First-principles data

Formula & Space group & System & Theory & Average volume per atom [Å^3/atom] & experiment \\
\hline
BiSb$_{3}$S$_{4}$F$_{4}$ & Pm, no. 6 & - & r2SCAN+D3(BJ) & 18.7 & - \\
K2MgGeO4 & I-4 & - & BEEF-vdW & 16.3 & - \\
Cd$_{2}$TaTi & P4/mmm, no. 123 & - & HISS & 18.8 & - \\
MgMo2O4 & Fd-3m & at 12 GPa & PBEsol & 10.4 & - \\
RuWVTa & P4mm, no. 99 & -4.5% [110] uniaxial strain & PBEsol & 14.7 & - \\
CdI2-type GeI2 & P-3m1 & - & rev-vdW-DF2 & 35.6 & GeI2 (P-6m2): volume = 32.94 Å³/atom (diffraction) \\
BeZn2S3 & Imm2 & at 3 GPa & PET-OMAD-S (machine-learned potential) & 16.8 & - \\
In2Ga2SSe3 & Pm & - & PET-OMat-S+D3(BJ) (machine-learned potential) & 26.0 & - \\
chalcopyrite ZnGeSb$_{2}$ & - & under biaxial strain of +3% in the (001) plane & PET-OMAD-S (machine-learned potential) & 28.9 & - \\
ZrGeO$_{4}$ & Pmn2$_{1}$, no. 31 & - & PET-OMat-S (machine-learned potential) & 11.4 & ZrGeO4 (I41/a): volume = 10.41 Å³/atom (diffraction) \\
CuAgN2C2O2 & C2/m & - & HSE06+D3 & 14.7 & - \\
Al$_{2}$CO & I-42d, no. 122 & - & r2SCAN+D3(BJ) & 11.1 & - \\
GaTi$_{3}$ & Pm-3n, no. 223 & - & SG4 & 15.7 & GaTi3 (P63/mmc): volume = 16.54 Å³/atom (diffraction) \\
Ga$_{5}$CuTe$_{8}$ & P-42m, no. 111 & - & r2SCAN & 30.4 & - \\
C40 NbSi$_{2}$ & P6$_{2}$22, no. 180 & - & rVV10 & 15.0 & volume = 14.60 Å³/atom (diffraction) \\
GeSb2Se4 & R-3m & at 1 GPa & LDA & 23.8 & - \\
Co$_{5}$Cu & P-62m, no. 189 & - & r2SCAN & 10.8 & - \\
ZrLa$_{2}$BaO$_{6}$ & R3, no. 146 & - & PBEsol & 16.6 & - \\
Al$_{2}$LuSi$_{2}$ & P-3m1, no. 164 & under biaxial strain of +0.8% in the (0001) plane & r2SCAN+SOC & 19.4 & - \\
OsSrRb$_{2}$O$_{6}$ & Fm-3m, no. 225 & - & MACE-MPA-0 (machine-learned potential) & 16.8 & - \\
TaW$_{3}$GeSi$_{7}$ & P4mm, no. 99 & - & PET-MAD-S 1.6 (machine-learned potential) & 13.7 & - \\
AgMo$_{3}$ & P2/m, no. 10 & - & EAM (force field) & 16.4 & - \\
Li2SrPbAs2 & P-3m1 & - & r2SCAN & 22.8 & - \\
Ru2Ni & P-3m1 & +2.4% biaxial strain in the (0001) plane & PBEsol & 13.0 & - \\
ZnSiAs$_{2}$ & R3m, no. 160 & - & PET-OMat-S (machine-learned potential) & 22.6 & - \\
VZnAgO$_{4}$ & I-4, no. 82 & under biaxial strain of +0.8% in the (100) plane & LDA & 14.5 & - \\
NiInF$_{6}$ & R-3, no. 148 & +1.5% [0001] uniaxial strain & PET-OMat-S (machine-learned potential) & 13.6 & - \\
CsHS & P2$_{1}$/m, no. 11 & - & MACE-MPA-0 (machine-learned potential) & 31.1 & - \\
Ta2V3Cu & R-3m & - & LDA & 13.8 & - \\
K2PoI6 & I4/m & - & r2SCAN & 44.7 & - \\
ZnCdMg$_{2}$Se$_{4}$ & P3m1, no. 156 & - & PET-OMat-S (machine-learned potential) & 26.9 & - \\
Al$_{2}$ZnZr & Cmmm, no. 65 & - & PET-MAD-S 1.6 (machine-learned potential) & 16.6 & - \\